V3S4 (P63/m): theory against experiment

Lattice constant c
- calculated, r2SCAN meta-GGA: 3.235 Å
- experiment: 3.297 Å (100 K, diffraction)
- experiment: 3.304 Å (295 K, diffraction)
- experiment: 3.297 Å (170 K, diffraction)

Lattice constant a
- calculated, r2SCAN meta-GGA: 9.088 Å
- experiment: 9.099 Å (100 K, diffraction)

Volume
- calculated, CHGNet 0.3.0 (machine-learned potential): 16.62 Å³/atom
- calculated, r2SCAN meta-GGA: 18.4 Å³/atom
- calculated, DFT (PBE): 16.59 Å³/atom
- calculated, PET-OMat-S (machine-learned potential): 16.71 Å³/atom
- calculated, WC: 16.18 Å³/atom
- calculated, DFT (PBEsol): 15.86 Å³/atom
- experiment: 16.99 Å³/atom (295 K, diffraction)